compound  symmetry  case  theory  remark  calculated energy gap [eV]  measured
Ga3N2P  Cmc21  -  DFT-PBEsol  -  1.79  -
(0001)-oriented rhombohedral Sc4Co2Cu surface  R-3m  14.1 Å slab  SG4  -  0.00  -
monoclinic NiTi  P2_1/m  -  HSE12s  -  0.00  band gap = 0 eV (martensite, metallic, no gap)
(11-20)-oriented rhombohedral Co5Cu2 surface  R-3m  6.2 Å slab  DFT (LDA)  -  0.00  -
(100)-oriented TiAl3-type VPd3 surface  -  3.8 Å slab  v2-sregTM  not the ground state  0.00  -
Sc4Rh2AuCu  R-3m  (10-10) surface, 4.0 Å film  DFT (r2SCAN)  -  0.00  -
(101)-oriented tetragonal Zr2Co2Au surface  P4/mbm  10.3 Å slab  DFT-PBEsol  -  0.00  -
tetragonal WPt3  I4/mmm  -  hybrid DFT (HSE06)  -  0.00  -
(10-10)-oriented rhombohedral SrNiSi2 surface  R-3m  6.7 Å slab  hybrid DFT (HSE06)  -  0.00  -
Ca5Ga  P4/mmm  (110) surface, 10.6 Å film  hybrid DFT (HSE06)  -  0.00  -
(010)-oriented α-HGaO2 surface  -  5.9 Å slab  r2SCAN+D3(BJ)  -  3.60  HGaO2 (Pnma): band gap = 5.27 eV (film)
(010)-oriented orthorhombic LaO2 surface  Amm2  5.6 Å slab  DFT-PBEsol  -  2.23  -
BaNiF4  Cmc21  (010) surface, 21.6 Å film  DFT (r2SCAN)  doubtful: two programs disagree under PBEsol  2.48  -
monoclinic Sb4SSeTe4  Cm  2D form, 2 ML  HSE06@PBE  -  0.65  -
Li3TiCo8Si4  Pm-3m  -  DFT (r2SCAN)  -  0.00  -
AgCd2BSe4  I-4  -  DFT-PBEsol  -  0.49  -